DFT results

According to r2SCAN, Co₄Hf₃Zn₂Zr (space group C2) has a V/N of 15 A^3/atom. At the PET-MAD-S 1.6 (machine-learned potential) level, Sc5Se4S (space group I4/m) shows a V/N of 20 A^3/atom. At the r²SCAN+SOC level, Nb2VAu2 (space group I4/mmm) shows a V/N of 17 A^3/atom. According to r2SCAN, Au2CuPbTe4 (space group Fmm2) has a V/N of 31 A^3/atom. At the PBEsol level, BaMgBiH (space group P3m1) shows a V/N of 26 A^3/atom. At the rVV10 level, InSe₃ (space group P1) shows a V/N of 30 A^3/atom. According to r²SCAN+rVV10, Cu₄InPb₅Ti₆ (space group Amm2) has a V/N of 18 A^3/atom. At the SevenNet-0 (machine-learned potential) level, BiFSrZn (space group P4/nmm) shows a V/N of 24 A^3/atom. At the PBEsol level, InPtU (space group P-62m) shows a V/N of 21 A^3/atom. According to r2SCAN, ErGe₂Mn₂ (space group I4/mmm) (remark: doubtful) has a V/N of 19 A^3/atom. At the PET-OMat-S (machine-learned potential) level, Al₂Ga₂HgMgS₆Se₂ (space group P1) shows a V/N of 24 A^3/atom. According to HSE06, BaHAt (space group P4/nmm) has a V/N of 31 A^3/atom. According to PBEsol, Nb2WMo6 (space group C2/m) has a V/N of 16 A^3/atom. According to MACE-MPA-0 (machine-learned potential), Ca₂In₂NSr₂ (space group I4₁/amd) has a V/N of 28 A^3/atom. At the PBEsol level, Co₂CuO₄Pt (space group P2/m) shows a V/N of 10 A^3/atom. According to PBEsol, germanium (space group C2/m) has a V/N of 19 A^3/atom. In experiments on Ge (Fd-3m), the volume is 22.63 Å³/atom (diffraction). At the PBEsol level, Co₄NiPt (space group Pmm2) shows a V/N of 11 A^3/atom. At the r2SCAN level, Ag₅Pt₇ (space group C2/m) shows a V/N of 16 A^3/atom. At the r²SCAN+rVV10 level, RhRu₃Zr₄ (space group Amm2) shows a V/N of 18 A^3/atom. At the PBEsol level, Mn₃Sn (space group P6₃/mmc) shows a V/N of 13 A^3/atom. According to rev-vdW-DF2, B1 strontium oxide has a V/N of 17 A^3/atom. Experimentally, SrO (Fm-3m) has a volume of 17.18 Å³/atom (diffraction). According to TM, V2In (space group I4/mmm) has a V/N of 16 A^3/atom. At the GFN1-xTB (tight binding) level, Pb₄SSeTe₂ (space group C2/m) shows a V/N of 27 A^3/atom. At the r2SCAN level, In3Ga3P2As4 (space group C222) shows a V/N of 25 A^3/atom. According to PET-OMAD-S (machine-learned potential), AgAs₃Si₂ (space group Cc) has a V/N of 22 A^3/atom. According to r2SCAN, Cs3KLi2Sb2 (space group Pm) has a V/N of 42 A^3/atom. At the PET-MAD-S 1.6 (machine-learned potential) level, Nb₂Se₄Ta₃ (space group Cm) shows a V/N of 19 A^3/atom. At the PBEsol level, GeTe2 (space group I-42d) shows a V/N of 31 A^3/atom. According to PBEsol, AsIn₂P (space group Pca2₁) has a V/N of 24 A^3/atom. At the HSE06 level, NiAs-type CuSn shows a V/N of 19 A^3/atom. In experiments on it, the volume is 19.33 Å³/atom (diffraction). At the HSE06 level, V7WMo4Pd4 (space group I4mm) shows a V/N of 14 A^3/atom. At the HSE06+D3 level, Bi₂SSeTe (space group C2/m) shows a V/N of 30 A^3/atom.